DFT results

Calculations on V5Pb [Cmmm] with DFT (PBEsol) yield a N(E) within ~0.2 eV of E_F of 0.922 states/eV per atom, an arithmetic mean of the Voigt and Reuss shear moduli of 71.98 GPa, an aggregate Young's modulus Y (VRH) of 189.6 GPa, a VRH Poisson's ratio of 0.317, a speed of sound (longitudinal, polycrystalline) of 5.525 km s⁻¹ and an aggregate shear-wave velocity V_S of 2.860 km s⁻¹.

With DFT (PBEsol), we obtain for Au4SeS [R-3m] a mass density of 13.61 g cm⁻³, an average nearest-neighbour interatomic distance of 2.634 Å, a lattice parameter along the a axis of 3.409 Å, a c of 65.39 Å and an average distance from the Au site to its first coordination shell of 2.693 Å.

With DFT (PBEsol), we obtain for NiCo2CuSn4 [C2/m] (on the lattice of NiAu2CuSn4) a N(E) within ~0.2 eV of E_F of 0.765 states/eV per atom.

Calculations on tetragonal HfPd2In [P4/mmm] (+1.6% biaxial strain in the (001) plane) with MS-B86bl yield a N(E) within ~0.2 eV of E_F of 0.515 states/eV per atom, an avg. Fermi velocity v_F of 4.005 10⁵ m/s, a strain energy of 5.320 meV per atom and a ⟨σ_∥⟩ (tension positive) of 2.907 GPa.

Calculations on Hf2NbFe4Ge4 [Immm] with PBEsol+DMFT yield a long-time d-shell moment in the paramagnet (maximum over sites) of 0.598 μB, a largest unscreened (instantaneous) d-shell local moment of 1.820 μB and a mass enhancement factor of 1.627.

With DFT (r2SCAN), we obtain for PbZn7S7Se [P3m1] a volume of 21.3 Å³/atom.

With mBEEF, we obtain for Ca8Pd5AuZn2 [Fmm2] (Fmm2 order with 17% unlike pairs) (remark: doubtful: it includes the strain energy of another functional's geometry) an E_rel (reference: Fmm2 ordering, 33% unlike pairs) of -0.273 meV per atom.

Calculations on orthorhombic Pb2Hg2SeTe3 [Pmm2] with DFT (r2SCAN) yield a formation enthalpy of -0.27 eV per atom.

Calculations on MoWGe4 [Cmmm] with TM yield a N(E) within ~0.2 eV of E_F of 0.217 states/eV per atom.

Calculations on Cu2O [Pn-3m] (+2.25% shear strain between [110] and [001]) with hybrid DFT (HSE06) yield a calculated band-gap energy of 1.94 eV. When unstrained Cu2O (cuprite, Pn-3m) is measured, the band gap is 2.1 eV.

With HSEsol, we obtain for monoclinic AuCl3 [P2_1/c] (-0.5% uniaxial strain along [100]) a calculated band-gap energy of 2.53 eV.

With MS2, we obtain for rhombohedral AgBiTe2 [R-3m] (started as P-3m1) (remark: doubtful) a structural energy difference relative to the R-3m form of -6.30 meV per atom.

With AM05, we obtain for tetragonal TaNi2Al5 [I4/mmm] (remark: doubtful: it includes the strain energy of another functional's geometry) a formation enthalpy of -0.48 eV per atom.

With r2SCAN+D3(BJ), we obtain for orthorhombic PtNO2F6 [Cmmm] a lattice parameter along the a axis of 6.538 Å, a unit-cell parameter b of 6.876 Å, a c of 5.538 Å, a mass density of 4.736 g cm⁻³ and an average nearest-neighbour interatomic distance of 1.672 Å.

Calculations on K2ZnS2 [Ibam] with DFT (r2SCAN) yield a calculated band-gap energy of 3.30 eV. When K2ZnS2 (Ibam) is measured, the optical gap is 3.9 eV (powder, diffuse reflectance).

Calculations on B19 TiPt [Pmma] (+3% uniaxial strain along [010]) with WC yield a volume of 15.4 Å³/atom. Measurements on unstrained TiPt (Pm-3m) find a volume of 16.26 Å³/atom (diffraction).